cubic BAs by rVV10 -> theoretical band gap 1.28 eV [experiment: band gap = 1.82 eV (zincblende)]
SnCs2I6 (space group Fm-3m) by HSE06 -> theoretical band gap 1.04 eV
2H-GaAs by PBEsol -> theoretical band gap 0.38 eV [experiment: GaAs (F-43m): band gap = 1.42 eV (296 K, photoluminescence peak)]
HfGeTi2S8 (space group Pmm2) by optB86b-vdW -> theoretical band gap 0.17 eV
PbZrBa2O6 (space group P4/mmm) by WC (remark: doubtful: the gap is so narrow that the bands may be crossed or inverted) -> theoretical band gap 0.12 eV
Cu5In3O4 (space group C2/m), at 5 GPa by PBE -> theoretical band gap 0.00 eV
PtHfSe4 (space group C2/m), -2% biaxial strain in the (100) plane by HSEsol -> theoretical band gap 0.37 eV
GeSi2N4 (space group P2_1/m), +3% biaxial strain in the (001) plane by HSE06@PBE -> theoretical band gap 4.76 eV
B2PAs (space group Pm) by GFN1-xTB (tight binding) -> theoretical band gap 1.65 eV
BiAlO3 (space group R3m), +1% biaxial strain in the (0001) plane by GLLB-SC -> theoretical band gap 5.10 eV
Ag, +1.5% uniaxial strain along [110] by PBE -> theoretical band gap 0.00 eV [experiment: unstrained Ag (Fm-3m): band gap = 0 eV (a metal, no gap)]
Os4GeSi3 (space group R3) by GW (G0W0@PBE) -> theoretical band gap 0.76 eV
Al3GaN4 (space group P3m1), -0.8% uniaxial strain along [0001] by GW (G0W0@PBE) -> theoretical band gap 5.11 eV [experiment: Al3GaN4 (alloy, P63mc): band gap = 5.2 eV (film, doped, 295 K, photoluminescence)]
NbBiO4 (space group Pnna) by WC -> theoretical band gap 2.84 eV [experiment: optical gap = 3.08 eV (at an unstated temperature, by diffuse reflectance, on a polycrystal)]
SnZn2GeO6 (space group R3), +0.8% biaxial strain in the (10-10) plane by HSE06@PBE -> theoretical band gap 3.12 eV
zincblende CdSe (space group F-43m) by PBE0 -> theoretical band gap 2.11 eV [experiment: band gap = 1.7 eV (zincblende, 300 K)]